Formula & Space group & Theory & Cell volume per atom [Å³ per atom] & experiment \\
\hline
Nb$_5$In$_2$Si & I4/mcm, tetragonal & r²SCAN & 18 & - \\
Mo$_2$CH & P$\bar{3}$m1, trigonal & r²SCAN & 10 & - \\
ordered ZnTe$_{0.5}$Se$_{0.5}$ & P$\bar{4}$m2, tetragonal & r2SCAN+rVV10 & 25 & - \\
LiGaSi$_5$As$_6$ & P31m, trigonal & r²SCAN & 23 & - \\
KLiSn$_2$Te$_3$ & Pmn2$_1$, orthorhombic & r2SCANh & 32 & - \\
ScRh$_2$In & P4/mmm, tetragonal & r²SCAN & 16 & - \\
tetrataenite (FeNi) & - & r²SCAN & 11 & volume = 11.49 Å³/atom (diffraction) \\
CrSiS$_3$ & P$\bar{1}$, triclinic & r2SCAN+rVV10 & 19 & - \\
Ge3N4 & I-43d & r2SCAN+rVV10 & 11 & - \\
BiCuTe$_2$ & P3m1, trigonal & r²SCAN & 30 & - \\
LiBiO2 & Pmn21 & HSEsol & 14 & LiBiO2 (Ibam): volume = 14.51 Å³/atom (diffraction) \\
ScMgRuSb & F$\bar{4}$3m, cubic & r²SCAN & 17 & - \\
MgHfWO$_6$ & R3, rhombohedral & r²SCAN & 12 & - \\
ZnAl$_2$SnN$_4$ & Pc, monoclinic & r²SCAN & 12 & - \\
Ag$_2$Mo$_3$Te$_6$ & C2/m, monoclinic & r2SCAN+rVV10 & 24 & - \\
Nb2MoSe & P4/nmm & GGA-PBEsol & 18 & - \\
Hf$_3$(CN$_2$)F$_{10}$ & C2/m, monoclinic & r2SCANh & 17 & - \\
CsCl-type CuBe & - & r²SCAN & 10 & volume = 9.82 Å³/atom (diffraction) \\
LaNiO$_3$ & R$\bar{3}$c, rhombohedral & r²SCAN & 11 & volume = 11.25 Å³/atom (diffraction) \\
Cs$_7$NbBi$_2$Sb$_2$ & Pmn2$_1$, orthorhombic & r2SCAN+rVV10 & 47 & - \\
ZnGeP$_2$ & Pna2$_1$, orthorhombic & HSE & 20 & ZnGeP2 (I-42d): volume = 20.05 Å³/atom (diffraction) \\
ordered Sb$_2$Te$_{0.5}$S$_{2.5}$ & Pmc2$_1$, orthorhombic & r2SCAN+D4 & 27 & - \\
cubic Li$_3$Sb & - & r²SCAN & 18 & volume = 17.64 Å³/atom (diffraction) \\
TlCu$_3$S$_2$ & P2$_1$/c, monoclinic & r²SCAN & 18 & - \\